Calculated properties

PBEsol run on monoclinic ordered MnSe0.5Te0.5 (Cm, #8) finished: shortest bond length from Te to its first coordination sphere = 2.640 Å, distance from Te to its farthest first-shell neighbor = 2.674 Å
PBE+D3(BJ) run on monoclinic Mg2ZnCl6 (magnesium zinc chloride) (C2/m, #12), biaxial ε∥ = -1%, (100) plane finished: lattice parameter along the a axis = 6.240 Å, b lattice parameter = 10.67 Å, unit-cell edge length c = 6.141 Å, calculated density = 2.808 g/cc, average nearest-neighbor distance ⟨dNN⟩ = 2.475 Å, shortest bond length from Mg to its first coordination sphere = 2.488 Å
r2SCAN+D3(BJ) run on monoclinic ZrHf3S5Se3 (Cm, #8), biaxial ε∥ = +1%, (100) plane finished: volume per atom = 24.0 Å3/atom
PBEsol run on monoclinic InScSi2O7 (C2, #5), biaxial ε∥ = -1%, (010) plane finished: distance from Si to its farthest first-shell neighbor = 1.645 Å, strain perpendicular to the (010) plane = 1.146 %
PBEsol run on monoclinic ordered In0.25Al0.75N (Pm, #6) finished: mean Al-site bond distance (CN = 4) = 1.918 Å
PBE run on HfNbV2O8 (C2/m) (remark: doubtful) finished: electronic density of states near the Fermi level (within about 0.4 eV) = 0.499 states/eV per atom, spin polarisation near the Fermi level = 98.41 %
optB88-vdW run on monoclinic SnGeBi2Te5 (Cm, #8) (remark: doubtful: it includes the strain energy of another functional's geometry) finished: ΔHf = -0.13 eV atom⁻¹
PET-OMat-S+D3(BJ) (machine-learned potential) run on trigonal GaIn3Se2S2 (P3m1, #156), (0001) plane strained biaxially by -3%, remaining dimensions unchanged (remark: without LO-TO splitting) finished: ω_max(Γ) = 310 1/cm
PBE run on TiSnS2Se2, two-dimensional structure (remark: doubtful) finished: workfunction = 5.94 eV
PBEsol run on Sn3Si7 (R3m), -0.8% biaxial strain in the (0001) plane finished: min. optical phonon freq. at Γ (imag. as negative) = 43.37 1/cm
HSE06 run on trigonal Cu2MgHfO4 (copper magnesium hafnium oxide) (P-3m1, #164) (remark: doubtful: the step to a band edge, which was taken from another method's bands, may not hold here) finished: calculated Eg^dir = 0.647 eV
PET-MAD-S 1.6 (machine-learned potential) run on monoclinic ordered Ta0.5Nb0.5C (Cm, #8) finished: ΔHf = -0.72 eV atom⁻¹
PBEsol run on tetrarooseveltite (BiAsO4) finished: volume per atom = 12.7 Å3/atom; vs experiment: volume = 12.58 Å³/atom (diffraction)
PBEsol run on rhombohedral GaAl6N7 (gallium aluminum nitride) (R3m, #160), biaxial ε∥ = -1.5%, (0001) plane finished: calculated Eg^dir = 3.285 eV
HSE06@PBE run on hexagonal MoWSe2Te2 (P-6m2, #187), (0001) plane strained biaxially by +1%, remaining dimensions unchanged (remark: doubtful: the step to a band edge, which was taken from another method's bands, may not hold here) finished: calculated band gap Eg = 1.16 eV
LDA run on hexagonal B4N3P (P-6m2, #187) finished: volume per atom = 10.4 Å3/atom
HSE06@PBE run on MgHgF4 (Cmmm), +1.6% biaxial strain in the (100) plane finished: calculated Eg^dir = 4.354 eV
SevenNet-l3i5 (machine-learned potential) run on orthorhombic PbSi3C2Ge2 (Cmm2, #35), under uniaxial strain of -3% in the [001] direction, other dimensions fixed (remark: doubtful: it relaxed to a cell whose proportions differ from the given one's by over 8%) finished: strain energy = 6.331 meV/atom, σ_uniaxial (tensile > 0) = -4.015 GPa
r2SCAN+D3(BJ) run on tetragonal SrAl2ZrO6 (strontium aluminum zirconium oxide) (P4/mmm, #123) finished: volume per atom = 9.9 Å3/atom
PBE run on Ba2SrTi3O9 (Amm2) (remark: doubtful: it includes the strain energy of another functional's geometry) finished: ΔHf = -3.09 eV atom⁻¹
PBEsol run on trigonal Ga3In2YSc3N9 (P31m, #157), in the unit cell of Sc3YIn2Al3N9 finished: average nearest-neighbor distance ⟨dNN⟩ = 2.156 Å, mean Ga-site bond distance (CN = 6) = 2.150 Å
PBE run on SbP4TaO10 (Pc), -1.5% biaxial strain in the (010) plane finished: distance from O to its farthest first-shell neighbor = 2.074 Å, strain perpendicular to the (010) plane = 1.716 %
PBE+U run on rhombohedral Mn3Na2AsO8 (R-3m, #166) finished: net magnetization = 0.00 Bohr magnetons per atom
HSE06 run on tetragonal FeTe (P4/nmm, #129) finished: largest on-site spin moment = 3.185 μ_B; vs experiment: ordered moment = 2 μB (for Fe, approximate, slightly off-stoichiometric)
PBEsol run on trigonal MgCd2ZnS4 (magnesium cadmium zinc sulfide) (P3m1, #156), uniaxial [1-100] strain of +2% finished: calculated Eg^dir = 1.413 eV
PBEsol run on cubic MgIr2O4 (magnesium iridium oxide) (Fd-3m, #227), biaxial ε∥ = +3%, (001) plane finished: volume per atom = 11.7 Å3/atom
PET-OMat-S (machine-learned potential) run on trigonal AgLiB2C2 (P-3m1, #164) finished: min. optical phonon freq. at Γ (imag. as negative) = -70.86 1/cm
LDA run on monoclinic Be5ZnO6 (beryllium zinc oxide) (Cm, #8) (remark: doubtful) finished: directionally averaged hole effective mass (harmonic mean) = 1.916 m_0
PBE+D3(BJ) run on hexagonal InS (indium sulfide) (P-6m2, #187), in the unit cell of InSe finished: average nearest-neighbor distance ⟨dNN⟩ = 2.580 Å, mean S-site bond distance (CN = 3) = 2.580 Å
rev-vdW-DF2 run on ZrSi5N8 (Pm) (remark: doubtful: it includes the strain energy of another functional's geometry) finished: ΔHf = -1.15 eV atom⁻¹
LDA run on hexagonal SnC (tin carbide) (P6_3mc, #186) finished: calculated density = 6.955 g/cc, average nearest-neighbor distance ⟨dNN⟩ = 2.163 Å, lattice parameter along the a axis = 3.532 Å, unit-cell edge length c = 11.55 Å, mean Sn-site bond distance (CN = 4) = 2.164 Å
LDA run on cubic CO2 (Fd-3m, #227) finished: volume per atom = 10.3 Å3/atom; vs experiment: CO2 (Pa-3): volume = 14.82 Å³/atom (150 K, diffraction)